Computed values

compound	space group	case	theory	result	experiment
ZrMn<sub>2</sub>	P6<sub>3</sub>/mmc	-	r2SCAN	formation enthalpy -0.17 eV atom⁻¹	formation enthalpy = -66.6 kJ/mol (high-temperature drop calorimetry)
TmCoGa<sub>3</sub>	Pnma	-	r2SCAN	K<sub>0</sub> 101 GPa	-
Na<sub>6</sub>CeO<sub>5</sub>	Cmcm	-	r2SCAN	magnetization M 0.00 μB/atom	-
VRu3	P63/mmc	-	r2SCAN	formation enthalpy -0.12 eV atom⁻¹	-
SrRu<sub>3</sub>O<sub>9</sub>	C2/m	-	r2SCAN	calculated density 5.43 g/cm³; decomposition energy ΔE<sub>d</sub> (compound minus competing phases) 157 meV atom⁻¹; crystal binding energy relative to isolated atoms 4.83 eV atom⁻¹; DOS(E<sub>F</sub>) 0.48 per eV per atom	-
L10 NiPt	P4/mmm	-	r2SCAN	atomic volume 13.1 A^3/atom	-
Sr3Cu4Ge4	Immm	-	r2SCAN	calculated density 5.84 g/cm³; decomposition energy ΔE<sub>d</sub> (compound minus competing phases) 30 meV atom⁻¹; crystal binding energy relative to isolated atoms 3.75 eV atom⁻¹; DOS(E<sub>F</sub>) 0.40 per eV per atom	-
Gd<sub>3</sub>CuO<sub>6</sub>	P-1	-	r2SCAN+U+rVV10	calculated density 7.93 g/cm³; decomposition energy ΔE<sub>d</sub> (compound minus competing phases) 23 meV atom⁻¹	-
C<sub>6</sub>H<sub>3</sub>O<sub>4</sub>N<sub>2</sub>Cl	C2/c	-	r2SCAN+rVV10	calculated density 1.86 g/cm³; decomposition energy ΔE<sub>d</sub> (compound minus competing phases) 630 meV atom⁻¹; crystal binding energy relative to isolated atoms 4.82 eV atom⁻¹	-
Y<sub>3</sub>NiAlS<sub>7</sub>	P6<sub>3</sub>	double counting: following, bands: r2scan, kelvin: 600	r2SCAN+DMFT at 600 K with no U on the anions, paramagnetic	DMFT bandgap E<sub>g</sub> in the PM phase 1.71 eV; largest PM-state long-lived site magnetic moment along one axis calculated with DMFT 1.64 Bohr magnetons; largest equal-time local moment ⟨m_z²⟩^(1/2) from dynamical mean-field theory (DMFT) 1.75 Bohr magnetons	-
V<sub>5</sub>Ge<sub>4</sub>	Pnma	-	r2SCAN	atomic volume 14.6 A^3/atom	-
Ag<sub>2</sub>ZnMnO<sub>4</sub>	P2/m	-	r2SCAN+U	magnetization M 0.00 μB/atom	-